According to HSE06, CoIr₂Nb [P4/mmm] has a density of states within about 0.4 eV of the Fermi level of 0.293 states/eV per atom.
At the r2SCAN level, the AlIn₄PSb₄ (100) surface [Imm2] (t_film = 4.4 Å) shows a calculated band gap of 1.51 eV.
At the r2SCAN level, a germanium-for-tin substitution (Ge_Sn) in SnSrTeO₆ [P312] (1 out of 6) shows a calculated widest gap near the Fermi level of 3.529 eV and a calculated gap between filled and empty levels of 3.529 eV.
At the r2SCAN+rVV10 level, TiInTl₂Cl₆ [R-3] shows a largest spin moment on one atom of 0.880 μB.
At the HSE12s level, the (110) surface of ZrTaIr2 [P4/mmm] (8.4 Å film) shows a calculated band gap of 0.00 eV.
According to PBEsol, PbAgCsF₆ [P312] has an energy of formation of -1.96 eV/atom.
At the r2SCAN level, the Al₂PSb (11-20) surface [R3m] (t_film = 8.2 Å) shows a surface energy of 0.64 J/m2.
According to rVV10, MnCoNi2Al4 [P4/mmm] has a density of states within about 0.4 eV of the Fermi level of 0.749 states/eV per atom and an energy of mixing from MnNiAl2 and CoNiAl2 in the P4/mmm structure of 16.19 meV/atom.
At the PBEsol level, the neutral aluminum self-interstitial (Alᵢ) in Al₆As₅Sb [C222] (24-atom simulation cell, with respect to the elemental phases) shows a defect formation energy of 2.70 eV.
At the PBEsol level, a cadmium-for-palladium substitution (Cd_Pd) in A15 PdTi₃ (1 out of 8) shows a substitution energy of 1.36 eV.
At the r2SCAN level, PtFe₄Hf [F-43m] shows a density of states within about 0.4 eV of the Fermi level of 0.699 states/eV per atom, a spin polarisation near the Fermi level of -52.27 % and a largest spin moment on one atom of 2.567 μB.
In experiments on Rb2Pt3S4 (Fmmm), a = 6.39, b = 10.84, c = 13.3 Å (diffraction, on the paper's own axes). At the r2SCAN level, Rb2Pt3S4 [Fmmm] shows a lattice constant a of 6.406 Å, a lattice constant b of 10.92 Å and a lattice constant c of 13.08 Å.
At the r2SCAN50 level, the neutral fluorine vacancy (V_F) (next to 1 Al) in AlCoAg₂F₇ [Imma] (44-atom supercell) (remark: doubtful) shows a calculated widest gap near the Fermi level of 3.495 eV.
According to WC, the BiIn₄ (010) surface [C2/m] (t_film = 9.4 Å) has a density of states within about 0.2 eV of the Fermi level of 0.509 states/eV per atom.
According to MACE-MPA-0 (machine-learned potential), a germanium-for-antimony substitution (Ge_Sb) in CuSc₄C₂Sb [P-6m2] (1 out of 4) has a substitution energy of 0.09 eV.
At the EAM (force field) level, Al₃Fe₈ [R-3m] shows a volume of 12.6 Å³/atom.
According to HSE06, SnGe4SiN8 [F-43m] has a calculated widest gap near the Fermi level of 3.305 eV and a calculated gap between filled and empty levels of 3.305 eV.
According to LDA, the neutral cadmium vacancy (V_Cd) in SnCdSiO₅ [C2/c] (48-atom supercell) has a net spin moment of the cell of 2 μB and a largest spin moment on one atom of 0.693 μB.
According to r2SCAN, rock-salt CaSe [Fm-3m] has a volume of 26.3 Å³/atom.
According to revTPSS, the Hg₂MgS₃ (010) surface [Imm2] (t_film = 12.3 Å) has an ionization energy of 6.03 eV.
At the r2SCAN level, the Sn₂CdMgK₄ (11-20) surface [P-6m2] (t_film = 5.2 Å) shows a surface energy of 0.25 J/m2.
According to r2SCAN+rVV10, Sn substituting for As (site 1 of 3) in Pb2As3O6Br [P21/m] (1 in 12) (remark: doubtful: differences from other cells or methods may come from unequal k-meshes, smearings or other settings) has a largest spin moment on one atom of 0.130 μB.
According to r2SCAN, GaCu₂La₂ [C2/m] has a lattice constant a of 7.014 Å, a lattice constant b of 9.184 Å and a lattice constant c of 4.338 Å.
At the PBEsol level, TiZr₂N₂ [C2/m] (remark: without LO-TO splitting) shows a top optical phonon of 597 cm-1.
According to mBJ, BaSi₄O₉ [P-6c2] has an onset of strong absorption (10 per μm) of 8.768 eV, a reflectance at 589 nm of 4.904 %, a refractive index at 589 nm of 1.569, an extinction coefficient at 589 nm of 0.000, a refractive index at 193 nm of 1.689 and an extinction coefficient at 193 nm of 0.000.
At the PET-OMat-S (machine-learned potential) level, the (101) surface of RhNi4 [I4/m] (9.0 Å film) shows a surface energy of 2.35 J/m2.
At the LDA level, the Ge₅Si (100) surface [C2/m] (11.9 Å layer with hydrogen surface passivation) shows a calculated smallest direct gap of 0.744 eV.
At the HSE06 level, the neutral iridium vacancy (V_Ir) in Cu₄IrNb [F-43m] (24-atom supercell) shows a density of states within about 0.4 eV of the Fermi level of 0.327 states/eV per atom.
According to PBEsol, ScCaS₂ [R-3m] has a density of states within about 0.4 eV of the Fermi level of 0.396 states/eV per atom.
At the MACE-MPA-0 (machine-learned potential) level, a neutral gallium-on-palladium antisite defect (Ga_Pd) in GaPd₂Mn [P4/mmm] (32-atom simulation cell, with respect to the elemental phases) shows a defect formation energy of 0.85 eV.
At the r2SCAN level, the Mo₃Ge₂Si₄ (001) surface [I4/mmm] (t_film = 11.9 Å) shows a density of states within about 0.2 eV of the Fermi level of 0.393 states/eV per atom.
At the GAM level, a neutral antimony-on-titanium antisite defect (Sb_Ti) (next to 4 In, 2 Sb and 6 Ti) in In₂Ti₅Sb [I4/mmm] (32-atom simulation cell, with respect to the elemental phases) (remark: doubtful: it includes the strain energy of another functional's geometry) shows a defect formation energy of 0.91 eV.